| compound | symmetry | case | method | result | measured |
|---|---|---|---|---|---|
| Ga2AsSb | P21 | (100) surface, 11.4 Å film | PET-OMAD-S (machine-learned potential) | surface energy 0.44 J/m2 | - |
| L12 TiIr₃ | Pm3̄m, no. 221 | - | PET-MAD-S 1.6 (machine-learned potential) | formation energy from the elements -0.79 eV atom⁻¹ | - |
| beta-MgMoO₄ | - | - | HSE06 | theoretical widest gap in the density of states around EF 5.148 eV; theoretical HOMO-LUMO energy gap ΔEHL 5.148 eV | band gap = 4.97 eV (single crystal, optical absorption edge) |
| (110)-oriented chalcopyrite BeGeN₂ surface | - | slab thickness = 4.4 Å | PBEsol | E_vac − E_CBM 4.66 eV | - |